Simulation summary

When HfSi3C2Ge2 (R3m) is calculated with DFT-r2SCAN (remark: doubtful), the density of states within about 0.2 eV of the Fermi level is 0.337 states/eV per atom.

We ran CHGNet 0.3.0 (machine-learned potential) on anatase TiO2 (I41/amd) (+0.75% biaxial strain in the (001) plane) and found that its energy relative to the unstrained cell is 0.931 meV/atom and its mean in-plane stress, positive in tension is 1.723 GPa.

As measured, MgZnO2 (alloy, P63mc) has a band gap of 4.5 eV (film). We ran DFT (LDA) on MgZnO2 (Cm) (+1.5% uniaxial strain along [100]) and found that its theoretical band gap is 1.79 eV.

We ran DFT-PBEsol on GeSc$_2$Se$_2$Te$_2$ (I$\bar{4}$m2) (at p = 3 GPa) and found that its change in volume is -4.527 %.

We ran r2SCANh on Bi$_5$AsSe$_3$Te$_3$ (P3m1) (remark: doubtful: the step to a band edge, which was taken from another method's bands, may not hold here) and found that its theoretical smallest direct gap is 0.646 eV.

We ran PET-OMat-S (machine-learned potential) on VPtPd$_2$Si$_4$ (Pm) and found that its lowest optical phonon at the zone centre (negative if imaginary) is 88.71 cm⁻¹.

We ran rigid-ion Morse (force field) on Ba$_2$TiSnO$_6$ (P4mm) (uniaxially strained by +1.5% along [110]) (remark: doubtful) and found that its volume is 13.5 Å³ per atom.

When Ru$_3$Co$_6$Cu$_5$ (P3m1) (uniaxially strained by -1% along [0001]) is calculated with DFT-PBEsol, the theoretical band gap is 0.00 eV.

We ran DFT-PBEsol on a 2D form of GeSb$_2$SeTe$_3$ (uniaxial strain ε$_{xx}$ = +0.5%, x ∥ shortest lattice vector) (remark: doubtful) and found that its electron affinity is 4.82 eV.

When W$_4$CS (I$\bar{4}$m2) is calculated with DFT-PBE, the formation energy is 0.49 eV per atom.

We ran DFT-PBEsol on orthorhombic MgSiN$_2$ (Pna2$_1$) ((010) in-plane biaxial strain of +2%, no out-of-plane cell relaxation) and found that its mean distance to the nearest neighbour is 1.845 Å, its shortest distance from Mg to its first shell of neighbours is 2.100 Å and its longest distance from Mg to its first shell of neighbours is 2.164 Å.

When MoReC2S2 (P2/m) is calculated with DFT-PBE, the volume is 14.5 Å³ per atom.

When Mn2Fe5Ni (Amm2) is calculated with DFT-PBE, the theoretical band gap is 0.00 eV.

We ran rVV10 on PbSnO$_3$ (P4mm) (fixed PbTiO$_3$ cell) and found that its mean distance to the nearest neighbour is 2.107 Å and its mean distance from the Sn site to its first shell of neighbours is 1.988 Å.

We ran r2SCAN+rVV10 on MoReTe$_4$ (P$\bar{6}$m2) and found that its density of states within about 0.2 eV of the Fermi level is 0.330 states/eV per atom, its spin polarisation near the Fermi level is 74.44 % and its largest spin moment on one atom is 0.997 μB.

We ran DFT-r2SCAN on Rb$_2$LaV$_2$O$_7$ (P$\bar{1}$) and found that its magnetic moment is 0.08 μB per atom.

In the lab, unstrained MgTe (β, wurtzite, P63mc) shows a band gap of 3.49 eV (direct). We ran DFT-PBE on wurtzite MgTe ((0001) in-plane biaxial strain of +1.5%, no out-of-plane cell relaxation) and found that its theoretical band gap is 2.19 eV.

Experiment gives YAlO3 (perovskite, Pnma) a density of 5.35 g/cm³ (from unit-cell volume). When YAlO3 (I4/mcm) is calculated with DFT-PBE, the lattice constant a is 5.249 Å, the lattice constant c is 7.475 Å, the density is 5.286 g/cm³, the mean distance to the nearest neighbour is 1.979 Å and the shortest distance from Al to another atom is 1.869 Å.

When HfZrSiGeO8 (Imm2) is calculated with SevenNet-0 (machine-learned potential), the shear modulus (Hill average) is 106.6 GPa, the Young's modulus (Hill average) is 275.3 GPa, the Poisson's ratio (Hill average) is 0.291, the longitudinal speed of sound in a polycrystal is 7.550 km/s, the transverse speed of sound in a polycrystal is 4.101 km/s and the elastic Debye temperature is 614.8 K.

We ran PW91 on MnFe$_3$ (Pmm2) ((010) plane strained biaxially by -1.6%) and found that its density of states within about 0.2 eV of the Fermi level is 1.103 states/eV per atom, its mean Fermi velocity is 3.159 10⁵ m/s, its energy relative to the unstrained cell is 13.18 meV/atom and its mean in-plane stress, positive in tension is -11.87 GPa.

When a 2D form of VSnS$_4$ (in-plane strain: +0.75%, biaxial) is calculated with DFT (LDA), the density of states within about 0.2 eV of the Fermi level is 0.529 states/eV per atom, the spin polarisation near the Fermi level is 6.91 %, the largest spin moment on one atom is 0.245 μB, the energy relative to the unstrained cell is 0.790 meV/atom and the mean in-plane stress, positive in tension is 0.637 N/m.

When B2 CoGa (Pm-3m) (-2.4% uniaxial strain along [110]) is calculated with DFT-PBE, the density of states within about 0.2 eV of the Fermi level is 0.579 states/eV per atom, the mean Fermi velocity is 2.962 10⁵ m/s, the energy relative to the unstrained cell is 2.581 meV/atom and the uniaxial stress, positive in tension is -2.962 GPa.

In experiments on MgSiO3 (enstatite, Pbca), the band gap is 8.8 eV (300 K, normal-incidence specular reflectance). We ran PBE0@PBE on high-temperature clinoenstatite (MgSiO3) (C2/c) and found that its theoretical band gap is 7.12 eV.

When ferruccite (NaBF$_4$) (Cmcm) (+3.6% shear deformation between [010] and [001]) is calculated with DFT (LDA), the theoretical band gap is 8.27 eV.